Within PBE0, KBiF4 [P21] is found to have an average volume per atom of 16.8 Å³ per atom.
When IrPb (P63/mmc) is measured, the volume is 19.21 Å³/atom (diffraction). IrPb [#194] was studied in r2SCAN meta-GGA, where its average volume per atom equals 21.0 Å³ per atom.
Within DFT (PBE), BLi [#194] is found to have an average volume per atom of 10.9 Å³ per atom.
Li2PdSi [#216] was studied in r2SCAN meta-GGA, where its average volume per atom equals 12.9 Å³ per atom.
Within r2SCAN meta-GGA, Ti2RuOs3Ge2 [Pn-3m] is found to have an average volume per atom of 14.0 Å³ per atom.
LiOsO4 [C2/m] was studied in r2SCAN meta-GGA, where its average volume per atom equals 10.8 Å³ per atom.
Within r2SCAN meta-GGA, Lu2MnPd2 [Cmce] is found to have an average volume per atom of 20.1 Å³ per atom.
Within r2SCAN meta-GGA, MgTiTe2 [P-3m1] is found to have an average volume per atom of 25.4 Å³ per atom.
Within DFT (PBE), FeMn3 [#194] is found to have an average volume per atom of 10.6 Å³ per atom.
B2 ZrPd [Pm-3m] was studied in r2SCAN meta-GGA, where its average volume per atom equals 18.6 Å³ per atom.
Experimentally, HgI2 (P42/nmc) has a volume of 39.46 Å³/atom (diffraction). Within r2SCAN+D4, HgI2 [#31] is found to have an average volume per atom of 40.8 Å³ per atom.
Te7Br2 [C2/m] was studied in rev-vdW-DF2, where its average volume per atom equals 32.7 Å³ per atom.
When Cd2Mn3O8 (C2/m) is measured, the volume is 11.22 Å³/atom (diffraction). Cd2Mn3O8 [#12] was studied in DFT (PBE), where its average volume per atom equals 11.6 Å³ per atom.
Cl4O2OsTl2 [#139] was studied in r2SCAN+rVV10, where its average volume per atom equals 23.3 Å³ per atom.
Within DFT (PBE), Sc7TiZr [#40] is found to have an average volume per atom of 23.5 Å³ per atom.
In experiments on CsF3Fe (P63/mmc), the volume is 16.31 Å³/atom (diffraction). CsF3Fe [#12] was studied in r2SCAN+rVV10, where its average volume per atom equals 16.1 Å³ per atom.
When Pb3Y (Pm-3m) is measured, the volume is 28.05 Å³/atom (diffraction). Within r2SCAN meta-GGA, Pb3Y [#221] is found to have an average volume per atom of 28.7 Å³ per atom.
AsF4LaMn2 [#156] was studied in r2SCAN+U, where its average volume per atom equals 17.7 Å³ per atom.
Within HSEsol, Cs2Pd2Se5 [#69] is found to have an average volume per atom of 28.7 Å³ per atom.
In the lab, MgO3Si (R-3) shows a volume of 8.75 Å³/atom (diffraction). Within HSE06 hybrid DFT, akimotoite (MgO3Si) [#148] is found to have an average volume per atom of 8.7 Å³ per atom.
Measurements on FeZr2 (I4/mcm) find a volume of 19.01 Å³/atom (diffraction). Within r2SCAN meta-GGA, FeZr2 [#140] is found to have an average volume per atom of 19.0 Å³ per atom.
Within r2SCAN meta-GGA, BaZnSb2 [P4/nmm] is found to have an average volume per atom of 30.4 Å³ per atom.
BaNaO4V [#2] was studied in r2SCAN+U, where its average volume per atom equals 15.5 Å³ per atom.
Within r2SCAN+U+rVV10, Br2Co2O5Sr3 [#44] is found to have an average volume per atom of 16.3 Å³ per atom.
Measurements on CdPo (F-43m) find a volume of 37.01 Å³/atom (diffraction). Within r2SCAN+rVV10, CdPo [#216] is found to have an average volume per atom of 37.7 Å³ per atom.
Within r2SCAN+rVV10, LiLu5Se8 [Cm] is found to have an average volume per atom of 25.2 Å³ per atom.
layered LiO2Rh [#166] was studied in r2SCAN+rVV10, where its average volume per atom equals 9.3 Å³ per atom.
Within DFT (PBE), C2CrSc [#59] is found to have an average volume per atom of 10.3 Å³ per atom.
As measured, Ge (Fd-3m) has a volume of 22.63 Å³/atom (298 K, diffraction). Within DFT (PBE), simple hexagonal Ge is found to have an average volume per atom of 19.4 Å³ per atom.
GaO4Ta [#30] was studied in r2SCAN meta-GGA, where its average volume per atom equals 10.6 Å³ per atom.
C2N2S2 [C2] was studied in rev-vdW-DF2, where its average volume per atom equals 18.5 Å³ per atom.
Ac2AsLa3Sb3 [#193] was studied in r2SCAN meta-GGA, where its average volume per atom equals 33.2 Å³ per atom.